Computed values

formula & space group & system & theory & remark & result & lab value \\
\hline
ZrGeTe4 & Cmc21, no. 36 & lattice parameters and atomic positions from r2SCAN+rVV10 & G₀W₀@HSE06 & - & calculated E_gap 0.88 eV & band gap = 0.5 eV (photoresponse onset) \\
rock-salt lithium bromide & Fm-3m, no. 225 & - & r2SCANh & - & high-frequency relative permittivity 3.17 & electronic permittivity = 3.17 \\
hauerite (MnS2) & Pa-3 & - & RPBE & - & a 6.119 angstrom & a = 6.089 Å (pyrite, 55 K, high-resolution synchrotron powder XRD) \\
szomolnokite (FeSO4·H2O) & C2/c & - & optB88-vdW & - & mean atomic volume 10.2 Å³ per atom & volume = 10.12 Å³/atom (193 K, diffraction) \\
UAl3 (uranium trialuminide) & Pm-3m, no. 221 & - & rVV10 & - & mean atomic volume 19.7 Å³ per atom & volume = 19.23 Å³/atom (diffraction) \\
Cr3Si (trichromium silicide) & Pm-3n, no. 223 & - & revPBE+D3 & - & stiffness matrix element C33 544 GPa; stiffness matrix element C44 161 GPa; stiffness matrix element C66 161 GPa & C44 = 128.7 GPa (single crystal, ultrasonic wave speeds) \\
L21 Co2MnSn & - & - & DFT (LDA) & - & mean atomic volume 12.4 Å³ per atom & volume = 13.57 Å³/atom (diffraction) \\
bowieite (rhodium sesquisulfide) & - & - & r2SCAN0 & - & calculated direct gap E_g^dir 1.95 eV & band gap = 0.8 eV (300 K, thermal activation) \\
1T-ZrS2 & P-3m1 & - & DFT-PBE & - & c-axis length 6.767 angstrom & a = 3.66, c = 5.85 Å (C6 (CdI2 type), 298 K) \\
Li2WO4 (lithium tungsten oxide) & R-3, no. 148 & - & r2SCAN+D3 & - & mean atomic volume 13.2 Å³ per atom & volume = 13.61 Å³/atom (diffraction) \\
hexagonal InGaO3 & P63/mmc, no. 194 & - & r2SCAN+D4 & - & formation energy -2.02 eV/atom & - \\
cubic barium tin oxide & - & - & DFT-HSE06 & - & isotropic shear modulus 102 GPa; aggregate Young's modulus 253 GPa; polycrystalline Poisson's ratio ν 0.236; stiffness matrix element C11 293 GPa; stiffness matrix element C12 93.1 GPa; stiffness matrix element C13 93.1 GPa & shear modulus = 99.9 GPa (cubic, ceramic), Young's modulus = 244 GPa (ceramic, 298 K, 95% dense), Poisson's ratio = 0.22 (cubic, ceramic) \\
Na3WO4Cl & P4/nmm & on the r2SCAN structure & G₀W₀@r2SCAN & - & calculated E_gap 7.71 eV & - \\
half-Heusler zirconium nickel tin & F-43m, no. 216 & - & HSE06+D3 & - & formation energy -0.87 eV/atom & - \\
quartz-type germanium oxide & - & - & DFT-HSE06 & - & formation energy -1.69 eV/atom & formation enthalpy = -131.7 kcal/mol (quartz type) \\
monoclinic dicopper tin trisulfide & - & - & DFT-HSE06 & - & formation energy -0.44 eV/atom & formation enthalpy = -264 kJ/mol (from its formation enthalpy from sulphides) \\
Mn7SiO12 & I41/acd & - & SCAN & - & formation energy -2.23 eV/atom & formation enthalpy = -4261 kJ/mol (braunite, powder, 298.15 K, phase equilibrium with third-law analysis) \\
β1-trinickel silicide & - & - & PBE0 & - & mean atomic volume 10.3 Å³ per atom & - \\
β-digallium triselenide & - & - & rev-vdW-DF2 & - & calculated E_gap 0.93 eV & band gap = 2.04 eV (β, 77 K, indirect, electroabsorption) \\
Ba5In4Te4S7 & Imm2, no. 44 & - & r2SCAN+D3 & - & mean atomic volume 31.7 Å³ per atom & volume = 31.43 Å³/atom (293 K, diffraction) \\
UO & Fm-3m & - & DFT-PBEsol & - & formation energy -2.26 eV/atom & - \\
scheelite-type gadolinium lithium fluoride & - & structure relaxed at the r²SCAN level & DFT-PBEsol & on the structure from r²SCAN & high-frequency relative permittivity 2.47 & - \\
Be (beryllium) & P63/mmc, no. 194 & - & r2SCAN+rVV10 & without LO-TO splitting & ω_max(Γ) 713 cm^-1 & - \\
2H-tin(IV) sulfide & P-3m1, no. 164 & - & BLYP & it relaxed far from the starting structure & ε(0) 8.9 & static permittivity = 17.8 (in the basal plane, infrared reflectivity) \\
rock-salt EuS & Fm-3m & - & PBE0 & - & formation energy -2.34 eV/atom & formation enthalpy = -443.5 kJ/mol \\
Be2(BO3)(OH) & Pbca & - & PBE0 & of the electrons alone, at long wavelengths & n 1.57; linear birefringence 0.0727 & refractive index = 1.591 (hambergite, at 589 nm, single tabulated index), size of the birefringence = 0.072 (hambergite, single crystal, at 589 nm, natural mineral) \\
huebnerite manganese(II) tungstate & - & - & DFT-PBEsol & - & mean atomic volume 11.1 Å³ per atom & volume = 11.53 Å³/atom (diffraction) \\
Pd3Pb & Pm-3m, no. 221 & - & DFT-PBE & - & mean atomic volume 17.4 Å³ per atom & volume = 16.16 Å³/atom (diffraction) \\
perovskite yttrium orthoferrite & - & - & DFT-r2SCAN & - & formation energy -2.82 eV/atom & - \\
orthorhombic antimony(III) selenide & - & - & BLYP & it relaxed far from the starting structure & calculated E_gap 0.85 eV & band gap = 1.2 eV (orthorhombic) \\
NbRh3 & Pm-3m, no. 221 & - & DFT-PBEsol & - & mean atomic volume 14.2 Å³ per atom & volume = 14.34 Å³/atom (diffraction) \\
NaBa4Sb3O12 & Im-3m & - & r2SCAN0 & - & ε(0) 21.4 & static permittivity = 14.8 (cubic, at 1 MHz) \\